Computed values

compound, space group, case, measured, theory, average volume per atom [Å3/atom]
tetragonal ZnSnSb2, "I-42d, No. 122", -1.5% strain applied along the [100] axis, -, vdW-DF-C09, 31.9
trigonal KMgBiCl6, "P312, No. 149", pressure: 3 GPa, -, HSE06 hybrid DFT, 26.8
tetragonal In4PAsSb2, "I-42m, No. 121", -, -, DFT (PBEsol), 30.5
Ca2Pt2Li, Immm, -, -, r2SCAN meta-GGA, 20.7
Pt3Sn, Fm-3m, -, Pt3Sn (Pm-3m): volume 16.00 Å³/atom (diffraction), DFT-LDA, 16.1
Ni2AgS4, P2/m, -, -, DFT (PBEsol), 16.5
Ba2VO3H, Immm, at 3 GPa, -, PET-OMat-S (machine-learned potential), 15.2
Ga7NAs6, R3m, -, -, DFT (PBEsol), 21.1
monoclinic CaNb2S6, "C2/m, No. 12", -, -, MACE-MPA-0 (machine-learned potential), 24.6
rhombohedral MgGeO3, "R32, No. 155", -, "MgGeO3 (C2/c): volume 10.88 Å³/atom (293 K, diffraction)", DFT (PBEsol), 9.7
tetragonal Sc4RuCo, "P4/mmm, No. 123", under biaxial strain of +1.5% in the (001) plane, -, SevenNet-0 (machine-learned potential), 19.7
LaNiAl, P-62m, +2.4% biaxial strain in the (0001) plane, -, PET-OMAD-S (machine-learned potential), 19.4